DFT results

Q: What does HSE06 give for CdZn3S3Se [Pmm2]?
A: The calculated E_g is 2.58 eV.

Task: estimate the HSE06 result for Ca₃Mg₃In₂Ga [P6̄2m, hexagonal].
Answer: calculated E_g 0.00 eV

Task: estimate the HSE06 result for W₂CrSe₄Te₂ [P3m1, trigonal] (pressurized to 6 GPa).
Answer: calculated E_g 1.09 eV

Task: estimate the PBEsol result for Cd2InVAs4 [I-4] (+1.5% biaxial strain in the (001) plane).
Answer: calculated E_g 0.00 eV

Q: What does TPSS give for Ag₃Pd₃Sn₂ [R3m, rhombohedral]?
A: The calculated E_g is 0.00 eV.

Q: What does r2SCAN give for Ba₂CoOsO₆ [I4/mmm, tetragonal] (remark: not the ground state)?
A: The calculated E_g is 0.00 eV.

Q: What does DSH give for FeNb₂S₆ [Cm, monoclinic] (-1.6% uniaxial strain parallel to [010])?
A: The calculated E_g is 1.68 eV.

Q: What does HSEsol give for ordered AgInS₀.₅Te₁.₅ [C2, monoclinic] (pressurized to 1.5 GPa)?
A: The calculated E_g is 1.02 eV.

Q: What does HSE06 give for ordered Cd₀.₂Zn₀.₈Se₀.₆Te₀.₄ [Cm, monoclinic] (biaxially strained by +0.8% in the (001) plane)?
A: The calculated E_g is 1.65 eV.

Task: estimate the HISS+SOC result for barium metatitanate [Amm2, orthorhombic].
Answer: calculated E_g 4.60 eV
When BaTiO3 (tetragonal, P4mm) is measured, the band gap is 3.3 eV.

Q: What does r2SCAN give for ScV₂ [P6/mmm, hexagonal] (biaxially strained by +3% in the (0001) plane)?
A: The calculated E_g is 0.00 eV.

Task: estimate the mBEEF result for LuAgS₂ [I4₁md, tetragonal] (pressurized to 3 GPa).
Answer: calculated E_g 1.46 eV

Q: What does HSEsol give for MgZrCoIn [F4̄3m, cubic]?
A: The calculated E_g is 0.77 eV.

Q: What does GLLB-SC give for ordered In₀.₅Ga₀.₅P₀.₅As₀.₅ [Pmm2, orthorhombic] (biaxially strained by +1.6% in the (001) plane, cell otherwise fixed)?
A: The calculated E_g is 0.62 eV.

Q: What does LDA give for V4TiC5 [R-3m] (at 1.5 GPa)?
A: The calculated E_g is 0.00 eV.

Task: estimate the HSE06+D3 result for C₆H₁₆O₁₄ [P1̄, triclinic].
Answer: calculated E_g 6.86 eV

Task: estimate the SCAN+rVV10 result for In2Si2O7 [Fd-3m] (at 10 GPa).
Answer: calculated E_g 2.92 eV

Q: What does DD-r2SCANH give for LaBiO₃ [P3̄m1, trigonal]?
A: The calculated E_g is 3.84 eV.

Task: estimate the PBE0 result for ordered In₀.₆Al₀.₄Sb₀.₆As₀.₄ [Cm, monoclinic] (pressurized to 1 GPa).
Answer: calculated E_g 1.49 eV

Q: What does PBEsol give for Co2C [Pnnm] (-1.6% uniaxial strain along [001])?
A: The calculated E_g is 0.00 eV.

Task: estimate the HSE06@PBE result for rock-salt NaCl [Fm3̄m, cubic] (biaxially strained by +0.75% in the (110) plane).
Answer: calculated E_g 6.39 eV
In experiments on unstrained NaCl (Fm-3m), the band gap is 8.6 eV (298 K).

Q: What does optB86b-vdW give for Ba₂IrO₆ [Fm3̄m, cubic] (biaxially strained by +3% in the (110) plane)?
A: The calculated E_g is 0.00 eV.

Q: What does GW (G0W0 from PBEsol) give for lanthanum(III) fluoride [P6₃/mmc, hexagonal] (+2% uniaxial strain parallel to [0001])?
A: The calculated E_g is 10.65 eV.
In the lab, unstrained LaF3 (P-3c1) shows a band gap of 11.2 eV (at an unstated temperature).

Task: estimate the r2SCAN+D3(BJ)-ATM result for K₃Rb₂AuO₂Te [P4̄m2, tetragonal].
Answer: calculated E_g 1.49 eV